MgTiBr6 in R-3 was studied in vdW-DF3-opt1, where its volume equals 26.0 Å³ per atom. Within PET-OMat-S (machine-learned potential), Mg2PbHg4Se7 in R3m (at 1 GPa) is found to have a volume of 30.2 Å³ per atom. Zr2SnS2Se4 in P3m1 was studied in rev-vdW-DF2, where its volume equals 24.5 Å³ per atom. Within DFT-r2SCAN, Ca2FeMoO6 in P4/mmm (remark: doubtful) is found to have a volume of 11.8 Å³ per atom. In the lab, Ca2FeMoO6 (P21/c) shows a volume of 11.52 Å³/atom (diffraction). Y3Sb2Te in P-3m1 was studied in DFT-r2SCAN, where its volume equals 29.8 Å³ per atom. TaRhNi4 in F-43m was studied in DFT-r2SCAN, where its volume equals 11.9 Å³ per atom. MgCd2HgTe4 in P3m1 was studied in DFT-HSE06, where its volume equals 35.0 Å³ per atom. GeTiO3 in P4mm was studied in optB88-vdW, where its volume equals 12.7 Å³ per atom. SrIr3Ga2 in P6/mmm was studied in PET-OMAD-S (machine-learned potential), where its volume equals 17.4 Å³ per atom. Within SevenNet-0 (machine-learned potential), Ti4NbCo5 in P4/mmm (-0.8% biaxial strain in the (100) plane) is found to have a volume of 13.4 Å³ per atom. Within PET-OMat-S (machine-learned potential), TaSiGe in P3_112 is found to have a volume of 15.6 Å³ per atom. Within PET-OMat-S (machine-learned potential), Pt16BiSb in C2/m is found to have a volume of 16.4 Å³ per atom. Within SevenNet-l3i5 (machine-learned potential), Rb2MnBr4 in Fmmm is found to have a volume of 35.9 Å³ per atom. Within rMS-RPBEl, BaZnSi in P6_3/mmc is found to have a volume of 27.3 Å³ per atom. In experiments on it, the volume is 26.90 Å³/atom (diffraction). Within DFT-PBEsol, Hf2Co3Si4 in P-3m1 is found to have a volume of 14.7 Å³ per atom. Ni3Al5 in C2/m (-3% biaxial strain in the (001) plane) was studied in EAM (force field), where its volume equals 12.5 Å³ per atom. Zr2Ni12Si7 in P-3 (-2.4% biaxial strain in the (11-20) plane) was studied in DFT-PBEsol, where its volume equals 11.8 Å³ per atom. Within SCAN+rVV10, Mg4IrPtAl2 in P-6m2 (-2% biaxial strain in the (0001) plane) is found to have a volume of 16.7 Å³ per atom. Na4HgP2 in R-3m was studied in DFT-PBEsol, where its volume equals 25.9 Å³ per atom. When it is measured, the volume is 26.32 Å³/atom (diffraction). Within DFT-HSE06, La2Cu2AlGa5 in Amm2 is found to have a volume of 19.3 Å³ per atom. Within DFT-r2SCAN, Fe4IrRhSi2 in P-4m2 is found to have a volume of 12.1 Å³ per atom. Within HSE06+D3(BJ), C12H12Br4CuN2 in P-1 (at 8 GPa) (remark: doubtful: the cell isn't fully relaxed) is found to have a volume of 9.4 Å³ per atom. As measured, C12H12Br4CuN2 (P-1) at ambient pressure has a volume of 12.62 Å³/atom (120 K, diffraction). Within DFT-HSE06, Li2Ta2Se3S in P3m1 is found to have a volume of 17.1 Å³ per atom. Within DFT-r2SCAN, Ba2UCrO6 in Fm-3m is found to have a volume of 14.4 Å³ per atom. MgTiF6 in Fm-3m was studied in DFT-r2SCAN, where its volume equals 14.1 Å³ per atom. Within DFT-PBEsol, Ru7Mo3 in P-6m2 is found to have a volume of 13.9 Å³ per atom. Cd6S5Se in R3m (at 2 GPa) was studied in DFT-r2SCAN, where its volume equals 25.2 Å³ per atom. Sr2RuS4 in I4/mmm (at 1 GPa) was studied in SCAN+rVV10, where its volume equals 22.2 Å³ per atom. Within DFT-PBEsol, Ag2PbTe3 in Cmc2_1 is found to have a volume of 33.4 Å³ per atom. Ta3Co2Cu in P4/mmm was studied in MACE-MPA-0 (machine-learned potential), where its volume equals 14.5 Å³ per atom. Within TM, L12 Fe3Ge (+1% biaxial strain in the (001) plane) is found to have a volume of 11.7 Å³ per atom. Measurements on unstrained Fe3Ge (P63/mmc) find a volume of 12.21 Å³/atom (diffraction). Zr2In in Cmcm was studied in MACE-MPA-0 (machine-learned potential), where its volume equals 22.4 Å³ per atom.